Calculated properties

When Ba2Rh2Cu (space group Immm, #71) is calculated with r²SCAN, the V/N is 24 Å3/atom. We ran r²SCAN on TaMo (space group P4/nmm, #129) and found that its bare Drude plasma energy is 6.69 eV, its minimum unscreened plasma energy over polarizations is 5.43 eV, its lowest plasmon energy ħω_pl is 14.77 eV, its absorptance averaged over the solar spectrum in the opaque limit is 36 %, its T_vis of a 10 nm film is 17 % and its width of the energy range where the principal components of Re ε differ in sign is 0.00 eV. When Ta4FeP (space group P4/mcc, #124) is calculated with r²SCAN, the N_5d(E_F) of Ta in states/(eV·Ta atom) is 0.48, the N_3d(E_F) of Fe in states/(eV·Fe atom) is 0.54 and the N_3p(E_F) of P in states/(eV·P atom) is 0.048. When Mn2VGa (space group Fm-3m, #225) is calculated with r²SCAN, the V/N is 14 Å3/atom. As measured, it has a volume of 14.15 Å³/atom (diffraction).